Calculated properties

Compound, Space group, System, observed, Functional, Remark, Result
orthorhombic ZnCdSeTe, Pmm2, "(1,1) superlattice", -, B3LYP, -, computed band gap 1.8 eV
CoBr2, -, "sheet, two layers, parallel, Br over Br", -, vdW-DF2, -, IP 6.4 eV
MoSe2, -, "sheet, two layers, parallel, Se over Mo", -, HSE06@PBE, -, computed smallest direct gap 2.088 eV
orthorhombic PtPdSi2, Pmc21, -, -, optB88-vdW, -, average volume per atom 16 Å^3/atom
tetragonal Li2SrTaNbO7, I4mm, "(1,1) superlattice", -, PBE0@PBE, -, computed band gap 4.2 eV
HfSSe, -, two-dimensional structure, -, PBE0@PBE, -, E_vac − E_CBM 4.3 eV
hexagonal WMoSe4, P-6m2, -, -, GFN1-xTB (tight binding), -, average volume per atom 19 Å^3/atom
tetragonal ZnSnO2, P4mm, "(3,3) superlattice", -, PBE+D3(BJ), -, heat of formation -1.2 eV per atom
Bi2O2Te, I4/mmm, -, -, GGA-PBE, -, N(E) within ~0.4 eV of EF 0.063 states/eV per atom
monoclinic CoIrNi2Cu4, Pc, "(2,2) superlattice", -, PET-OMat-S (machine-learned potential), -, GH 69.15 GPa; VRH-averaged elastic modulus E 183.0 GPa; Poisson's ratio νH in the Hill approximation 0.323; polycrystalline P-wave velocity 4.930 km s⁻¹; polycrystalline transverse sound velocity 2.519 km s⁻¹; Debye temperature derived from elastic moduli 368.4 K
tetragonal TiCo2Al, P4/mmm, -, "TiCo2Al (Fm-3m): formation enthalpy = -220 kJ/mol (powder, 298 K, high-temperature direct synthesis calorimetry)", GGA-PBEsol, doubtful: it includes the strain energy of another functional's geometry, heat of formation -0.6 eV per atom
monoclinic Sn2Pb2SSe3, Pm, "(2,2) superlattice", -, r²SCAN, -, harmonic average of the effective mass of holes over crystal directions 0.189 m_0